Simulation summary

| compound | space group | system | functional | remark | result | measured |
|---|---|---|---|---|---|---|
| ordered Al<sub>0.5</sub>In<sub>0.5</sub>Sc | No. 63 | - | DFT (PBEsol) | - | cell volume per atom 20 Å³/atom | - |
| K<sub>2</sub>PtS<sub>2</sub> | No. 36 | P = 4 GPa | DFT (r2SCAN) | - | cell volume per atom 23 Å³/atom | K2PtS2 (Immm) at ambient pressure: volume 23.82 Å³/atom (diffraction) |
| Ba<sub>2</sub>ZnO<sub>3</sub> | No. 71 | - | rigid-ion Morse (force field) | doubtful: it relaxed to a cell whose proportions differ from the given one's by over 8% | cell volume per atom 17 Å³/atom | Ba2ZnO3 (C2/c): volume 17.36 Å³/atom (diffraction) |
| TiMo<sub>3</sub>S<sub>2</sub>Se<sub>6</sub> | No. 156 | (0001)-plane biaxial strain: -4.5%, cell clamped out of plane | GFN1-xTB (tight binding) | doubtful: it relaxed to a cell whose proportions differ from the given one's by over 8% | theoretical lowest direct bandgap 0.474 eV | - |
| SnCN<sub>2</sub> | No. 194 | - | DFT-LDA | - | density of states within about 0.2 eV of the Fermi energy 0.077 states/eV per atom | - |
| LaSc<sub>2</sub>NSe<sub>2</sub> | No. 164 | - | WC | - | density of states within about 0.2 eV of the Fermi energy 0.412 states/eV per atom | - |
| K<sub>6</sub>PbGeSe<sub>6</sub> | No. 8 | - | WC | - | ΔE<sub>mix</sub> vs. C2/m K<sub>3</sub>GeSe<sub>3</sub> and C2/m K<sub>3</sub>PbSe<sub>3</sub> -2.432 meV per atom | - |
| Pb<sub>3</sub>CdS<sub>2</sub>Se<sub>2</sub> | No. 160 | [11-20]–[1-100] shear strain: +2.4% | PET-MAD-S 1.6 (machine-learned potential) | - | minimum optical phonon frequency ω<sub>min</sub> at the Γ point (imaginary modes negative) 35.30 cm⁻¹ | - |
| LuAlB<sub>2</sub>O<sub>6</sub> | No. 148 | - | DFT (r2SCAN) | - | m<sub>e</sub>* 1.35 m0 | - |
| GaVO<sub>4</sub> | No. 141 | same cell size and shape as ScVO<sub>4</sub> | evGW@r²SCAN | - | theoretical lowest direct bandgap 4.784 eV | - |
| NaSr2InBr6 | R3 | - | DFT (PBEsol) | - | low-frequency dielectric constant 8 | - |
| ordered YW<sub>0.5</sub>Mo<sub>0.5</sub> | No. 99 | - | DFT (PBEsol) | - | incompressibility 83 GPa | - |
| Cd<sub>3</sub>HgZn<sub>2</sub>Te<sub>6</sub> | No. 156 | - | hybrid DFT (HSE06) | - | cell volume per atom 33 Å³/atom | - |
| YGaN2 | P-4m2 | +0.5% uniaxial strain along [100] | DFT (r2SCAN) | - | E<sub>strain</sub> 0.147 meV per atom; longitudinal stress in uniaxial tension (+) or compression (−) 0.719 GPa | - |
| ordered SnS<sub>1.5</sub>Te<sub>0.5</sub> | No. 164 | biaxial ε<sub>∥</sub> = +0.5%, (0001) plane | SevenNet-0+D3(BJ) (machine-learned potential) | - | E<sub>strain</sub> 0.366 meV per atom; average in-plane stress (tensile positive) 0.489 GPa | - |
| CaYCuGa | No. 216 | - | r²SCAN+rVV10 | - | density of states within about 0.2 eV of the Fermi energy 0.519 states/eV per atom; mean Fermi velocity ⟨v<sub>F</sub>⟩ 5.356 10⁵ m/s | - |